Calculated properties

Ti3Br2Cl4 (P3m1) | r2SCAN+D3(BJ) | mean electron effective mass: 1.41 m_e
hexagonal close-packed Ar, at 4 GPa | rVV10 | mean electron effective mass: 0.46 m_e; vs experiment: Ar (solid, Fm-3m) at ambient pressure: electron mass = 0.45 m_e (from Wannier series of methyl iodide impurity, impurity absorption spectra)
bismuthinite (Bi2S3) (Pnma) | rev-vdW-DF2 | mean electron effective mass: 0.50 m_e; vs experiment: electron mass = 0.76 m_e (polycrystal, 3.4e+19 carriers per cm³, 295 K)
C8H12O4 (P-1), at 8 GPa | optB88-vdW | mean electron effective mass: 2.73 m_e
Fr3YLu2S6 (C2/m), at 1 GPa | HSE06 hybrid DFT (remark: doubtful) | mean electron effective mass: 0.42 m_e
C18H8B2N4O4 (P-1) | r2SCAN+D3(BJ) (remark: doubtful) | mean electron effective mass: 2.49 m_e
Sr2ScAuO6 (strontium scandium gold oxide) (Fm-3m), at 3 GPa | SCAN (remark: doubtful) | mean electron effective mass: 0.51 m_e
Cd3PbS2Te2 (R3m) | HISS+SOC (remark: doubtful) | mean electron effective mass: 0.25 m_e
RbKCdO2 (rubidium potassium cadmium oxide) (I4mm), -1.5% biaxial strain in the (001) plane | DFT (PBEsol) | mean electron effective mass: 0.66 m_e
scheelite-type CaMoO4 | r2SCAN meta-GGA | mean electron effective mass: 2.72 m_e
C7H4F2Se (P21/m) | r2SCAN+D4 (remark: doubtful) | mean electron effective mass: 1.69 m_e
W3S2Se4 (P3m1) | HSE06+D3 | mean electron effective mass: 0.36 m_e
Cd4STe3 (P-43m), on the lattice of Hg4STe3 | r2SCAN+D3(BJ) | mean electron effective mass: 0.10 m_e
ScBiS3 (scandium bismuth sulfide) (R3c), -2% biaxial strain in the (0001) plane | HSE06 hybrid DFT | mean electron effective mass: 0.61 m_e
Zr3Pt2NiGe3 (zirconium platinum nickel germanide) (P3m1) | DFT (PBEsol) | mean electron effective mass: 1.11 m_e
RbLaS2 (R-3m) | sX-LDA | mean electron effective mass: 0.55 m_e